compound, space group, system, theory, cell volume per atom [Å3/atom], observed
W2S3Se, Cm, -, DFT-LDA, 17.6, -
Al2In4B2Sb3As5, Amm2, -, DFT (PBEsol), 25.4, -
Pb2TeS, P4/mmm, at 1 GPa, DFT-LDA, 28.7, -
SiGe, P6_3/mmc, -, r2SCAN meta-GGA, 17.8, -
Co9MoNb2, P6_3mc, -, DFT (PBE), 12.3, -
TiMo2Co2Si3, Cmcm, -, DFT (PBEsol), 12.9, -
Mg3S2Se, I-4m2, -, PET-OMat-S (machine-learned potential), 24.3, -
Al8CuAg3, C222, -, RPBE, 17.7, -
ReTe2, Pa-3, -, AM05, 22.5, -
CO2, R32, -, DFT (PBE), 9.4, "CO2 (Pa-3): volume 14.82 Å³/atom (150 K, diffraction)"
In2PI, P-6m2, external pressure of 2 GPa, DFT-LDA, 30.7, -
W2Mo2SeTe7, Pm, -, rev-vdW-DF2, 25.4, -
CoNi2Cu, Cmmm, -, MACE-MPA-0 (machine-learned potential), 11.2, -
Ag2ClI, P3m1, -, PET-MAD-S 1.6 (machine-learned potential), 31.1, -
In2BP3, P3m1, -, DFT (PBE), 21.7, -
VTiO4, I-4m2, (110) in-plane biaxial strain of +0.75%, DFT (PBEsol), 11.0, -
BiSb3Se3Te3, R3m, -0.8% uniaxial deformation along [100], PBE+D3(BJ), 29.2, -
PtTaSe4, P2/m, -, PBE+D3(BJ), 21.7, -
Pt3RuZr4Si4, Pm, -, SevenNet-l3i5 (machine-learned potential), 16.6, -
BAlNP, Pmc2_1, -, DFT (PBEsol), 11.5, -
BeTe, F-43m, -, RPBE, 23.4, -
Ni2Pt3Fe, Pmmm, (001) in-plane biaxial strain of +0.5%, PET-OMat-S (machine-learned potential), 13.6, -
AgCo, P-6m2, -, DFT (PBEsol), 13.8, -
InGa3Se3S, P3m1, -, PBE+D3(BJ), 25.0, -
AlGaAg2O4, C2/m, external pressure of 5 GPa, DFT (PBEsol), 10.5, -
TiSn2S2Se4, P3m1, -1% uniaxial strain along [11-20], DFT-LDA, 22.1, -
WS2, P6_3/mmc, -0.75% uniaxial deformation along [1-100], PET-OMat-S+D3(BJ) (machine-learned potential), 17.6, unstrained WS2 (P63/mmc): volume 17.68 Å³/atom (diffraction)
VTiSi4, P2/c, -, DFT-LDA, 12.9, -
Al4GeO8, C2/m, -, MACE-MPA-0 (machine-learned potential), 10.2, -
VNbO4, Cmmm, -, SevenNet-l3i5 (machine-learned potential), 11.6, -
Pt2Ni2GeSi3, Pm, external pressure of 2.5 GPa, DFT (PBEsol), 13.6, -
TiSrO3, Amm2, -0.8% uniaxial deformation along [100], r2SCAN meta-GGA, 11.9, unstrained TiSrO3 (Pm-3m): volume 11.91 Å³/atom (diffraction)